DFT results

| crystal | symmetry | theory | V/N [Å³ per atom] | observed |
|---|---|---|---|---|
| chalcopyrite ZnSiP2 | - | BEEF-vdW | 19 | - |
| mullite-type Bi2Fe4O9 | - | r2SCAN+U | 14 | volume 13.43 Å³/atom (diffraction) |
| CrB-type ZrPt | - | MS2 | 19 | ZrPt (Pm-3m): volume 18.13 Å³/atom (diffraction) |
| La1 Rh1 | Cmcm, #63 | PBEsol | 23 | - |
| Ba2TiO4 | P21/c | BEEF-vdW | 18 | volume 17.61 Å³/atom (diffraction) |
| CsCl-type IrAl | - | HSEsol | 13 | - |
| D022 TiAl3 | - | revPBE | 16 | - |
| LaPO4 | P21/c | HSEsol | 13 | volume 12.79 Å³/atom (diffraction) |